Simulation summary

tin disulfide (SnS2), 2D sheet, in-plane strain: +1.5%, biaxial by PBE0@PBE → ionization potential 7.8 eV
ZrTaN2 (P-3m1) by MACE-MPA-0 (machine-learned potential) → shear modulus (Hill average) 121.4 GPa, Young's modulus (Hill average) 320.4 GPa, elastic constant C11 476.4 GPa, elastic constant C12 189.1 GPa, elastic constant C13 208.8 GPa, elastic constant C33 491.3 GPa
HfTaCN (Pmn21) by PBE (remark: doubtful: it includes the strain energy of another functional's geometry) → energy relative to the P3m1 order with 25% unlike pairs -7.580 meV/atom
TiTaCo6 (P4/mmm), +2% uniaxial strain along [100] by EAM (force field) → energy relative to the unstrained cell 1.622 meV/atom, uniaxial stress, positive in tension 2.106 GPa
Ru2NiSi6 (Immm) by MACE-MPA-0 (machine-learned potential) → shear modulus (Hill average) 41.74 GPa, Young's modulus (Hill average) 116.0 GPa
Mn4GaAlC4 (C2/m) by PBE (remark: not the ground state) → energy of formation 0.3 eV per atom
tungsten disulfide (WS2) (I-42d) by AM05 → calculated band gap 0.0 eV [experimental value: WS2 (2H, P63/mmc): band gap = 1.35 eV (single crystal, 300 K, indirect, optical absorption)]
niobium pentoxide (Nb2O5) (P2_1/m), under uniaxial strain of -1.2% in the [100] direction by GLLB-SC → calculated band gap 4.8 eV [experimental value: unstrained Nb2O5 (phase not stated): band gap = 3.4 eV (approximate)]
ordered W0.5Mo0.5N (P-3m1), +2.25% shear deformation between [1-100] and [0001] by PET-OMat-S (machine-learned potential) → energy relative to the unstrained cell 4.711 meV/atom, shear stress 6.405 GPa
WMoSe4, sheet, +1% biaxial strain in its plane by MACE-MPA-0 (machine-learned potential) (remark: without LO-TO splitting) → top optical phonon 314 cm⁻¹
Ta3Ge4Si2 (C2), +2.25% shear deformation between [010] and [001] by LAK → density of states within about 0.2 eV of the Fermi level 0.347 states/eV per atom
wurtzite aluminum nitride by HSE03 → calculated band gap 5.3 eV [experimental value: band gap = 6.1 eV]
RuCu2Al (F-43m) by RPBE → density of states within about 0.2 eV of the Fermi level 0.399 states/eV per atom, mean Fermi velocity 4.835 10⁵ m/s
ZrSb2 (Fddd), -1.5% biaxial strain in the (100) plane by PBE → lattice constant a 5.696 Å, lattice constant b 9.251 Å, lattice constant c 10.52 Å, density 8.024 g/cm³, mean distance to the nearest neighbour 3.057 Å, shortest distance from Sb to its first shell of neighbours 3.057 Å
α-quartz silica, +2% equibiaxial strain in (0001) by PET-OMat-S+D3(BJ) (machine-learned potential) → volume 13 Å³ per atom [experimental value: unstrained SiO2 (P3221): volume = 13.03 Å³/atom (diffraction)]
MgZn5O6 (P-3m1), under uniaxial strain of -2% in the [11-20] direction by WC → volume 9 Å³ per atom
Ge2O3 (P2_1/c) by PBEsol → energy of formation -1.5 eV per atom
CdSnO2 (P4/nmm) by HSEsol → calculated smallest direct gap 1.720 eV
MnFeCo6 (P4/mmm), -2.4% uniaxial strain along [110] by LDA → volume 10 Å³ per atom
Sc3GaAlN5 (I4mm), -0.75% equibiaxial strain in (001) by PBEsol → volume 10 Å³ per atom
NbW3Te8 (Pmm2) by r2SCAN+rVV10 → energy of formation -0.2 eV per atom
ordered Ge0.3125Si0.6875 (Pm) by PBE → volume 21 Å³ per atom
GaIn2Sb2As (P3m1) by MACE-MPA-0 (machine-learned potential) → energy of formation -0.1 eV per atom
Ba2ZrTe4 (I4/mmm), -1.6% equibiaxial strain in (001) by PBEsol → volume 37 Å³ per atom